Relaxed structures from a DFT study of interstitial Cu in CdTe (F-43m)

They can include metastable forms and reference structures, such as a clean host or a free molecule. Learned potentials proposed many of the starting structures, and made any amorphous part.

A periodic cell (Cd27CuTe27, charge -1), relaxed in HSE06:
55
Lattice="9.7754 0 -9.7754 0 9.7754 -9.7754 9.7754 9.7754 0" pbc="T T T"
Te 14.811 14.68 -18.043
Te 11.404 11.523 -17.936
Te 17.953 17.996 -17.947
Cd 12.992 9.857 -16.34
Cd 13.55 16.021 -15.823
Te 18.049 14.67 -14.802
Te 11.425 8.205 -14.668
Cu 14.555 13.925 -14.652
Te 14.676 18.333 -14.67
Te 8.208 11.442 -14.628
Te 14.649 11.392 -14.648
Te 11.339 14.65 -14.518
Cd 15.767 15.952 -13.592
Cd 9.813 3.361 -13.065
Cd 13.054 6.558 -13.047
Cd 9.615 9.622 -12.98
Cd 16.351 9.863 -12.983
Cd 12.818 12.947 -12.79
Te 7.943 7.865 -11.59
Te 11.411 4.96 -11.402
Te 14.669 8.213 -11.425
Te 4.928 11.437 -11.353
Te 17.946 11.524 -11.395
Te 8.172 14.658 -11.4
Te 11.399 17.988 -11.394
Te 11.288 11.187 -11.3
Te 14.532 14.64 -11.313
Cd 6.58 9.643 -9.911
Cd 9.791 0.101 -9.782
Cd 6.497 3.353 -9.75
Cd 13.074 3.362 -9.797
Cd 9.762 6.688 -9.781
Cd 9.75 12.994 -9.753
Cd 3.228 6.584 -9.727
Cd 12.977 9.638 -9.623
Te 8.186 11.232 -8.199
Te 14.631 11.435 -8.202
Te 11.396 14.652 -8.175
Te 8.152 4.946 -8.137
Te 4.881 8.194 -8.131
Te 11.561 7.886 -7.965
Cd 6.674 13.025 -6.663
Cd 6.598 0.188 -6.587
Cd 0.083 6.598 -6.573
Cd 9.9 9.661 -6.574
Cd 3.257 3.273 -6.526
Cd 9.778 3.36 -6.477
Cd 6.507 6.555 -6.502
Te 4.888 4.887 -4.891
Te 8.13 8.197 -4.878
Te 11.358 11.437 -4.925
Cd 6.525 3.274 -3.254
Cd 3.202 0.181 -3.198
Cd 9.733 6.591 -3.223
Cd 6.581 6.61 -0.082

A periodic cell (Cd27CuTe27, net moment 1 μB), relaxed in HSE06:
55
Lattice="9.7754 0 -9.7754 0 9.7754 -9.7754 9.7754 9.7754 0" pbc="T T T"
Te 14.75 14.662 -17.987
Te 11.406 11.47 -17.936
Te 17.941 17.963 -17.933
Cd 13.021 9.854 -16.31
Cd 13.207 16.214 -16.176
Te 11.425 8.186 -14.677
Te 8.17 11.438 -14.652
Te 18.011 14.65 -14.744
Te 14.668 18.08 -14.68
Te 14.646 11.468 -14.637
Cu 14.471 14.143 -14.645
Te 11.419 14.634 -14.584
Cd 16.082 16.107 -13.265
Cd 13.05 6.565 -13.043
Cd 9.663 9.678 -13.043
Cd 16.331 9.849 -13.01
Cd 12.848 12.919 -12.806
Te 8.012 7.977 -11.522
Te 11.421 4.936 -11.41
Te 14.687 8.183 -11.422
Te 4.915 11.434 -11.396
Te 17.943 11.475 -11.396
Te 14.577 14.623 -11.353
Te 8.181 14.657 -11.409
Te 11.414 17.968 -11.402
Te 11.289 11.218 -11.305
Cd 6.527 9.705 -9.862
Cd 9.785 0.056 -9.778
Cd 13.051 3.31 -9.798
Cd 9.754 6.583 -9.801
Cd 6.523 3.306 -9.747
Cd 3.235 6.57 -9.744
Cd 13.051 9.7 -9.684
Cd 9.748 13.01 -9.742
Te 8.164 11.282 -8.177
Te 14.654 11.428 -8.157
Te 11.402 14.653 -8.167
Te 8.152 4.928 -8.132
Te 11.463 8.017 -8.074
Te 4.878 8.182 -8.131
Cd 0.057 6.572 -6.559
Cd 6.629 13.02 -6.607
Cd 6.558 0.092 -6.544
Cd 3.269 3.297 -6.515
Cd 9.783 3.313 -6.505
Cd 6.518 6.565 -6.509
Cd 9.848 9.727 -6.517
Te 4.894 4.913 -4.891
Te 8.146 8.174 -4.869
Te 11.404 11.428 -4.909
Cd 0.044 3.306 -3.264
Cd 6.523 3.298 -3.263
Cd 3.251 0.093 -3.24
Cd 9.78 6.565 -3.236
Cd 6.576 6.57 -0.051

A periodic cell (Cd27CuTe27, charge +1), relaxed in DD-RSH-CAM with forces of up to 0.10 eV/Å left:
55
Lattice="9.7754 0 -9.7754 0 9.7754 -9.7754 9.7754 9.7754 0" pbc="T T T"
Te 11.437 11.4 -17.937
Te 14.683 14.651 -17.948
Te 17.936 17.885 -17.94
Te 11.419 8.134 -14.673
Te 8.171 11.41 -14.67
Te 14.677 11.395 -14.686
Te 17.947 14.646 -14.68
Te 11.417 14.688 -14.666
Te 14.686 17.934 -14.67
Cu 13.687 15.686 -13.676
Cd 9.796 9.768 -13.057
Cd 6.661 6.551 -13.025
Cd 13.022 12.927 -13.027
Te 11.421 4.88 -11.425
Te 14.669 8.137 -11.424
Te 8.179 8.18 -11.376
Te 4.915 11.403 -11.421
Te 11.38 11.388 -11.393
Te 17.933 11.401 -11.44
Te 8.161 14.659 -11.431
Te 14.662 14.676 -11.415
Te 11.399 17.949 -11.397
Cd 9.757 0.031 -9.758
Cd 6.597 3.228 -9.759
Cd 9.811 6.517 -9.8
Cd 3.241 6.564 -9.757
Cd 6.517 9.801 -9.761
Cd 13.055 9.781 -9.808
Cd 9.774 13.065 -9.775
Te 8.162 4.911 -8.153
Te 4.906 8.142 -8.15
Te 11.389 8.183 -8.181
Te 8.161 11.412 -8.159
Te 14.668 11.411 -8.173
Te 11.427 14.655 -8.159
Cd 6.609 0.063 -6.61
Cd 9.773 3.227 -6.586
Cd 13.044 6.563 -6.648
Cd 3.284 3.279 -6.523
Cd 0.033 6.514 -6.526
Cd 6.52 6.529 -6.509
Cd 3.266 9.764 -6.523
Cd 9.777 9.805 -6.518
Cd 6.533 13.04 -6.531
Te 4.906 4.882 -4.898
Te 8.154 8.154 -4.907
Te 11.435 11.402 -4.912
Cd 0.038 3.255 -3.278
Cd 6.528 3.27 -3.274
Cd 3.275 6.514 -3.275
Cd 6.518 9.77 -3.268
Cd 3.251 0.035 -3.24
Cd 9.759 6.572 -3.242
Cd 3.276 3.265 -0.033
Cd 6.527 6.517 -0.039

A periodic cell (Cd27CuTe27, charge -1), relaxed in DD-RSH-CAM:
55
Lattice="9.7754 0 -9.7754 0 9.7754 -9.7754 9.7754 9.7754 0" pbc="T T T"
Te 14.811 14.679 -18.039
Te 11.403 11.525 -17.936
Te 17.953 17.995 -17.947
Cd 12.993 9.856 -16.34
Cd 13.551 16.043 -15.823
Te 18.046 14.669 -14.802
Te 11.425 8.208 -14.665
Cu 14.553 13.935 -14.652
Te 14.676 18.364 -14.67
Te 8.214 11.444 -14.625
Te 14.649 11.388 -14.647
Te 11.345 14.65 -14.517
Cd 15.767 15.973 -13.593
Cd 9.814 3.362 -13.064
Cd 13.053 6.558 -13.047
Cd 9.608 9.614 -12.979
Cd 16.352 9.862 -12.983
Cd 12.814 12.933 -12.786
Te 7.933 7.848 -11.599
Te 11.407 4.965 -11.398
Te 14.666 8.216 -11.425
Te 17.946 11.527 -11.395
Te 8.172 14.657 -11.401
Te 11.398 17.987 -11.393
Te 11.279 11.173 -11.292
Te 4.93 11.438 -11.347
Te 14.532 14.638 -11.318
Cd 6.581 9.635 -9.918
Cd 9.791 0.101 -9.782
Cd 6.498 3.354 -9.75
Cd 13.072 3.362 -9.798
Cd 9.761 6.693 -9.782
Cd 9.749 12.994 -9.753
Cd 3.229 6.584 -9.727
Cd 12.976 9.631 -9.616
Te 8.192 11.22 -8.204
Te 14.629 11.436 -8.207
Te 11.397 14.651 -8.175
Te 8.155 4.951 -8.14
Te 4.883 8.197 -8.132
Te 11.568 7.871 -7.957
Cd 6.678 13.013 -6.666
Cd 6.603 0.196 -6.593
Cd 0.084 6.598 -6.572
Cd 9.906 9.654 -6.576
Cd 3.257 3.271 -6.526
Cd 9.778 3.362 -6.478
Cd 6.507 6.554 -6.503
Te 4.888 4.887 -4.891
Te 8.131 8.199 -4.881
Te 11.353 11.438 -4.928
Cd 6.524 3.272 -3.254
Cd 3.197 0.188 -3.193
Cd 9.733 6.591 -3.224
Cd 6.58 6.61 -0.083

A periodic cell (Cd27CuTe27, net moment 1 μB), relaxed in DD-RSH-CAM:
55
Lattice="9.7754 0 -9.7754 0 9.7754 -9.7754 9.7754 9.7754 0" pbc="T T T"
Te 14.686 14.653 -17.954
Te 11.436 11.407 -17.936
Te 17.937 17.899 -17.938
Te 11.417 8.137 -14.674
Te 8.171 11.414 -14.674
Te 14.679 11.394 -14.684
Te 11.408 14.684 -14.65
Te 17.953 14.65 -14.684
Te 14.68 17.941 -14.673
Cu 13.734 15.624 -13.727
Cd 9.787 9.772 -13.061
Cd 6.639 6.54 -13.035
Cd 13.019 12.919 -13.017
Te 11.421 4.885 -11.423
Te 14.671 8.142 -11.423
Te 8.172 8.171 -11.387
Te 4.914 11.405 -11.423
Te 11.376 11.377 -11.385
Te 17.935 11.408 -11.439
Te 8.155 14.658 -11.428
Te 14.648 14.675 -11.402
Te 11.399 17.949 -11.397
Cd 9.761 0.032 -9.763
Cd 6.581 3.242 -9.771
Cd 9.807 6.524 -9.797
Cd 3.238 6.562 -9.754
Cd 6.521 9.8 -9.769
Cd 13.063 9.784 -9.793
Cd 9.777 13.068 -9.776
Te 8.166 4.912 -8.158
Te 4.907 8.148 -8.152
Te 11.395 8.177 -8.174
Te 8.161 11.412 -8.158
Te 14.675 11.417 -8.172
Te 11.427 14.654 -8.154
Cd 6.584 0.048 -6.585
Cd 9.78 3.241 -6.57
Cd 13.047 6.551 -6.637
Cd 3.289 3.272 -6.527
Cd 0.028 6.517 -6.534
Cd 6.525 6.529 -6.517
Cd 3.266 9.77 -6.525
Cd 9.783 9.807 -6.517
Cd 6.53 13.048 -6.527
Te 4.906 4.888 -4.9
Te 8.157 8.154 -4.909
Te 11.435 11.407 -4.91
Cd 0.035 3.258 -3.279
Cd 6.531 3.267 -3.279
Cd 3.275 6.519 -3.275
Cd 6.526 9.773 -3.269
Cd 3.252 0.03 -3.245
Cd 9.758 6.568 -3.237
Cd 3.279 3.263 -0.032
Cd 6.533 6.523 -0.031

A periodic cell (Cd27CuTe27, net moment 1 μB), relaxed in DD-RSH-CAM with forces of up to 0.13 eV/Å left:
55
Lattice="9.7754 0 -9.7754 0 9.7754 -9.7754 9.7754 9.7754 0" pbc="T T T"
Te 14.751 14.661 -17.982
Te 11.406 11.471 -17.936
Te 17.94 17.963 -17.932
Cd 13.022 9.853 -16.31
Cd 13.198 16.227 -16.183
Te 11.426 8.187 -14.677
Te 8.172 11.44 -14.651
Te 18.008 14.648 -14.747
Te 14.667 18.086 -14.68
Te 14.647 11.465 -14.635
Cu 14.475 14.156 -14.645
Te 11.421 14.634 -14.583
Cd 16.091 16.12 -13.257
Cd 13.05 6.564 -13.044
Cd 9.661 9.675 -13.044
Cd 16.331 9.847 -13.01
Cd 12.844 12.908 -12.803
Te 8.014 7.977 -11.52
Te 11.421 4.938 -11.409
Te 14.688 8.183 -11.422
Te 4.916 11.435 -11.394
Te 17.942 11.476 -11.397
Te 14.574 14.622 -11.357
Te 8.182 14.657 -11.409
Te 11.414 17.968 -11.403
Te 11.281 11.207 -11.298
Cd 6.526 9.703 -9.864
Cd 9.784 0.056 -9.779
Cd 13.052 3.311 -9.798
Cd 9.753 6.582 -9.803
Cd 6.522 3.307 -9.747
Cd 3.236 6.57 -9.743
Cd 13.052 9.699 -9.682
Cd 9.748 13.01 -9.742
Te 8.17 11.271 -8.184
Te 14.654 11.43 -8.159
Te 11.403 14.652 -8.168
Te 8.153 4.93 -8.133
Te 11.458 8.019 -8.079
Te 4.878 8.183 -8.131
Cd 0.058 6.571 -6.559
Cd 6.636 13.006 -6.612
Cd 6.559 0.094 -6.544
Cd 3.269 3.297 -6.515
Cd 9.783 3.314 -6.504
Cd 6.518 6.565 -6.509
Cd 9.849 9.725 -6.515
Te 4.895 4.914 -4.891
Te 8.145 8.174 -4.869
Te 11.403 11.43 -4.909
Cd 0.044 3.306 -3.264
Cd 6.523 3.298 -3.264
Cd 3.251 0.095 -3.239
Cd 9.78 6.564 -3.236
Cd 6.576 6.569 -0.051
